First-principles data

compound & space group & case & theory & remark & result & experiment \\
\hline
C$_{4}$NbSi$_{2}$Ta & P3m1, #156 & [11$\bar{2}$0] axis strained by -2.4%, remaining dimensions unchanged & PET-OMAD-S (machine-learned potential) & without LO-TO splitting & highest zone-center phonon 744 cm-1 & - \\
AgCuMgSiTe4 & I-4 & - & r2SCAN+rVV10 & - & hole mass (harmonic mean over directions) 0.279 m_e & - \\
ZrHf2B6 & P6/mmm & - & LDA & - & density of states within about 0.2 eV of the Fermi level 0.096 states/eV per atom & - \\
BaSrMg4In2Ga2 & Amm2 & - & r2SCAN+rVV10+SOC & - & formation energy -0.39 eV/atom & - \\
ZrIn2Zn & I4/mmm & - & PBEsol+SOC & - & density of states within about 0.2 eV of the Fermi level 0.709 states/eV per atom; mean Fermi velocity 4.626 10⁵ m/s & - \\
LaLiSTe & R-3m & - & r2SCAN & - & volume 27.9 Å³/atom & - \\
HfNScSn & P6$_{3}$mc, #186 & - & MACE-MPA-0 (machine-learned potential) & without LO-TO splitting & highest zone-center phonon 407 cm-1 & - \\
KNa$_{2}$O$_{4}$Sb & I$\bar{4}$2m, #121 & - & r2SCAN & doubtful & hole mass (harmonic mean over directions) 4.454 m_e & - \\
Al$_{2}$TiZn & I4/mmm, #139 & - & PBEsol & - & formation energy -0.25 eV/atom & Al2TiZn (alloy, Pm-3m): formation enthalpy -140 kJ/mol (300 K, direct drop calorimetry) \\
CSi$_{7}$ & Pmm2, #25 & ε_[010] = +2.4%, uniaxial & PBEsol & - & volume 17.3 Å³/atom & - \\
PbS$_{2}$Sr & R$\bar{3}$m, #166 & - & PBEsol & - & lowest optical phonon at the zone centre (negative if imaginary) 60.37 cm⁻¹; mean lattice thermal conductivity at 300 K 2.131 W/(m K); lattice thermal conductivity across the c axis at 300 K 2.136 W/(m K); lattice thermal conductivity along the c axis at 300 K 2.120 W/(m K); mean lattice thermal conductivity at 300 K with a single isotope of each element 2.135 W/(m K) & - \\
Ga2AlSb3 & C222 & - & rSCAN & - & theoretical band gap 0.69 eV & - \\